Computed values

Measurements on ScAg (Pm-3m) find a volume of 19.86 Å³/atom (diffraction).
Q: What does MS2 give for CsCl-type ScAg?
A: The atomic volume is 19.7 Å³/atom.

Measurements on CuGeO3 (Pmma) find a volume of 11.98 Å³/atom (diffraction).
Task: estimate the r2SCAN+D3 result for orthorhombic CuGeO3 in Pmma.
Answer: atomic volume 11.8 Å³/atom

Experimentally, K2Au2SnS4 (P-1) has a volume of 26.85 Å³/atom (diffraction).
Task: estimate the revPBE+D3 result for K2Au2SnS4 in P-1.
Answer: atomic volume 26.1 Å³/atom

Task: estimate the SCAN result for Ti2SnC MAX phase in P63/mmc.
Answer: atomic volume 14.7 Å³/atom

Experiment gives ZnSnAs2 (I-42d) a volume of 25.04 Å³/atom (diffraction).
Q: What does revPBE give for chalcopyrite zinc tin arsenide?
A: The atomic volume is 26.9 Å³/atom.

Experimentally, K2Ca(CO3)2 (R-3m) has a volume of 13.76 Å³/atom (diffraction).
Q: What does BEEF-vdW give for K2Ca(CO3)2 in R-3m?
A: The atomic volume is 14.7 Å³/atom.

Experimentally, BiSeI (Pnma) has a volume of 32.34 Å³/atom (293 K, diffraction).
Task: estimate the HSE06+D3 result for BiSeI in Pnma.
Answer: atomic volume 30.5 Å³/atom

In the lab, Ba2GdInSe5 (Cmc21) shows a volume of 29.57 Å³/atom (153 K, diffraction).
Q: What does r2SCAN+rVV10 give for Ba2GdInSe5 in Cmc21?
A: The atomic volume is 29.9 Å³/atom.

Q: What does MACE-MPA-0 (a learned potential that was trained on PBE), at its own relaxed structure and not DFT's give for Ni2NbAl in Fm-3m?
A: The atomic volume is 13.5 Å³/atom.

Experiment gives SrO2 (I4/mmm) a volume of 13.76 Å³/atom (diffraction).
Q: What does DFT-r2SCAN give for SrO2 (strontium peroxide) in I4/mmm?
A: The atomic volume is 13.9 Å³/atom.

Q: What does BEEF-vdW give for PrPt in Pnma?
A: The atomic volume is 25.3 Å³/atom.

As measured, NbAu2 (P6/mmm) has a volume of 16.69 Å³/atom (diffraction).
Task: estimate the HSEsol result for NbAu2 in P6/mmm.
Answer: atomic volume 16.6 Å³/atom

Task: estimate the DFT-PBE result for chalcopyrite cadmium tin arsenide.
Answer: atomic volume 29.4 Å³/atom

In the lab, RbY(TeO3)2 (Pnma) shows a volume of 17.90 Å³/atom (298 K, diffraction).
Q: What does RPBE give for RbY(TeO3)2 in Pnma?
A: The atomic volume is 21.3 Å³/atom.

When YAu (Pm-3m) is measured, the volume is 22.54 Å³/atom (diffraction).
Q: What does LAK give for B2 YAu in Pm-3m?
A: The atomic volume is 24.2 Å³/atom.

In experiments on FeBO3 (R-3c), the volume is 8.95 Å³/atom (diffraction).
Q: What does revPBE give for calcite-type iron borate?
A: The atomic volume is 9.4 Å³/atom.

Measurements on BaEu2ZnO5 (Pnma) find a volume of 14.48 Å³/atom (diffraction).
Q: What does revPBE+D3 give for BaEu2ZnO5 in Pnma?
A: The atomic volume is 14.5 Å³/atom.

Q: What does DFT-PBEsol give for hexagonal niobium diboride?
A: The atomic volume is 9.1 Å³/atom.

Q: What does DFT-PBEsol give for CsCl-type ScAl?
A: The atomic volume is 18.7 Å³/atom.

In the lab, Sr2CuO2Br2 (I4/mmm) shows a volume of 19.50 Å³/atom (diffraction).
Task: estimate the B3LYP result for Sr2CuO2Br2 in I4/mmm (remark: it relaxed far from the starting structure).
Answer: atomic volume 28.3 Å³/atom

Measurements on ErPO4 (I41/amd) find a volume of 11.73 Å³/atom (diffraction).
Task: estimate the SCAN result for xenotime erbium phosphate.
Answer: atomic volume 11.5 Å³/atom

Task: estimate the DFT-HSE06 result for EuIrGe3 in I4mm.
Answer: atomic volume 19.8 Å³/atom

In the lab, CaAl2 (Fd-3m) shows a volume of 21.49 Å³/atom (diffraction).
Q: What does vdW-DF2 give for C15 CaAl2 in Fd-3m?
A: The atomic volume is 21.9 Å³/atom.

In experiments on AgBr (Fm-3m), the volume is 24.04 Å³/atom (diffraction).
Task: estimate the DFT-PBE result for rock-salt AgBr in Fm-3m.
Answer: atomic volume 24.9 Å³/atom